First-principles data

[G₀W₀@HSE06] silver selenide (No. 62), start: HSE06: lowest direct QP gap from one-shot GW starting from HSE06 = 0.38 eV, difference between the lowest direct and fundamental band gaps (E_dir − E_g) from G₀W₀ on top of HSE06 = 0.14 eV; vs expt.: Ag2Se (P212121): band gap = 0.15 eV
[r²SCAN] AuCd15O8Te8 (No. 1): B_0 = 56 GPa
[r²SCAN] A15 PdV3, (221) surface plane: surface energy γ = 2.59 J/m^2
[HSE06] PrSc11Al12N24 (Pm) (remark: 4f moments left out): magnetic moment per atom = 0.00 μB per atom
[GGA-PBEsol] chalcopyrite cadmium silicon arsenide: formation energy from the elements = -0.10 eV per atom; vs expt.: formation enthalpy = -74.5 kJ/mol
[RPA, on RPBE's structures] Pt2Ag3 (R-3m), (0001) surface, sites: 2: adsorption energy of CO in the random phase approximation = 0.01 eV
[r²SCAN] Ba2Fe2Ge2N (No. 12): magnetic moment per atom = 0.00 μB per atom
[r²SCAN] YPd3Ga2 (P6/mmm), (20-21) surface: work function Φ = 4.14 eV
[r²SCAN] Dy2Ho2Ir3 (No. 166), H(i) defect (remark: 4f moments left out): binding energy E_b of one inserted H atom = 0.55 eV, partial atomic volume of a single added H atom = 3.4 Å^3, change in total magnetic moment of the cell on adding one H atom = 0.00 μ_B
[r2SCAN+rVV10] Ba2O6PbU (No. 148): volumetric mass density = 7.78 g/cc, E_coh = 6.02 eV per atom
[HSE06] AgAlCd2S4 (No. 121): magnetic moment per atom = 0.00 μB per atom
[vdW-DF-cx] platinum(II) sulfide (No. 166): volumetric mass density = 10.85 g/cc, ΔE vs. competing phases = 129 meV/atom, electronic density of states at the Fermi level N(E_F) = 0.54 per eV per atom; vs expt.: PtS (tetragonal, P42/mmc): density = 10.25 g/cm³ (298 K)
[r²SCAN] La3Ga (Pm-3m), (110) surface: work function Φ = 2.53 eV
[r²SCAN] MnPd5Sb (P4/mmm): max. atomic moment = 4.25 μ_B, μ_0M_s = 0.46 T, unsigned degree of spin polarisation at E_F = 27 %, ferromagnetic stabilization energy relative to the lowest competing magnetic order = 22 meV per magnetic atom
[r²SCAN] Ir11W (No. 164), non-spin-polarized: formation energy from the elements = -0.10 eV per atom
[r2SCAN+U+rVV10] CoCu2O4 (No. 227), (310) surface plane: surface energy γ = 1.51 J/m^2
[r²SCAN] Ce3Cu3Sb4 (No. 220): atomic volume = 23.6 Å3/atom
[r²SCAN] Ag20Au15Ga (Pmm2): atomic volume = 17.3 Å3/atom
[HSE06] double perovskite strontium aluminum tantalate (No. 225): theoretical E_g (direct) = 5.24 eV
[r²SCAN] Pt5Cu (Cmmm): atomic volume = 14.7 Å3/atom
[r²SCAN] VB3 (C2/m): magnetic moment per atom = 0.00 μB per atom
[HSEsol] BeSe (P63/mmc): theoretical E_g (direct) = 3.26 eV, volumetric mass density = 5.09 g/cc, ΔE vs. competing phases = 508 meV/atom; vs expt.: BeSe (sphalerite, F-43m): density = 4.315 g/cm³; BeSe (zincblende, F-43m): smallest direct gap = 5.5 eV (direct gap at zone centre)
[HSE06+D3] In2GeTe (I-42d): magnetic moment per atom = 0.00 μB per atom
[r2SCAN+rVV10] double perovskite BiCl6Cs2Cu: atomic volume = 28.2 Å3/atom